Computed values

compound & space group & system & measured & method & atomic volume [Å^3/atom] \\
\hline
Mg2AsN3 & Cmc21 & - & - & PET-OMat-S (machine-learned potential) & 12.4 \\
LiCu$_{2}$Si & Fm$\bar{3}$m & - & volume = 12.04 Å³/atom (diffraction) & WC & 11.5 \\
HgZn3SeTeS2 & Pmm2 & - & - & hybrid DFT (HSE06) & 24.2 \\
Ba$_{3}$CaP$_{4}$As$_{4}$ & Cm & - & - & BEEF-vdW & 27.1 \\
BaInAu2Zn & I-4m2 & - & - & DFT-LDA & 22.8 \\
Al2In2N2PAs & Pmm2 & +1% biaxial strain in the (100) plane & - & DFT (r2SCAN) & 18.0 \\
Ir$_{3}$Au & R$\bar{3}$m & (0001) biaxial strain, ε = +2% & - & SevenNet-0 (machine-learned potential) & 15.6 \\
ThSF$_{2}$ & Pmmn & - & - & hybrid DFT (HSE06) & 16.2 \\
Hf$_{2}$S & P6$_{3}$/mmc & (0001) biaxial strain, ε = +0.75% & - & DFT (r2SCAN) & 19.6 \\
In$_{3}$Al & Cmmm & - & - & DFT (PBEsol) & 23.5 \\
Ag & - & - & volume = 17.06 Å³/atom (diffraction) & DFT (r2SCAN) & 17.3 \\
Ga$_{2}$PSb & Cm & - & - & DFT (PBEsol) & 24.0 \\
orthorhombic OsB2 & Pmmn & +2% biaxial strain in the (001) plane & unstrained OsB2 (Pmmn): volume = 9.18 Å³/atom (diffraction) & HSEsol & 9.2 \\
rock salt CdS & - & - & CdS (F-43m): volume = 24.81 Å³/atom (diffraction) & hybrid DFT (HSE06) & 20.3 \\
GaAlAs$_{2}$ & Pmm2 & - & - & PET-OMAD-S (machine-learned potential) & 22.8 \\
SnPbGe$_{3}$Si$_{3}$ & Pm & - & - & AM05 & 25.1 \\
Hf$_{5}$BN$_{4}$ & I4/m & at 1.5 GPa & - & vdW-DF3-opt1 & 11.8 \\
LaCN2F & Cmcm & - & - & DFT (r2SCAN) & 13.2 \\
zinc blende AlP & - & - & - & DFT (PBEsol) & 20.5 \\
TaRuAgCu & Pmmm & - & - & HISS & 14.8 \\
RbNaMgO$_{2}$ & C2/c & - & - & TM & 15.8 \\
Ir$_{2}$CuAl$_{4}$ & R$\bar{3}$m & - & - & DFT (PBEsol) & 14.6 \\
Cd$_{2}$Mg$_{2}$SeTe$_{3}$ & P3m1 & - & - & PET-OMAD-S (machine-learned potential) & 32.0 \\
In2HfBr2I4 & C2/m & - & - & PET-OMat-S (machine-learned potential) & 42.0 \\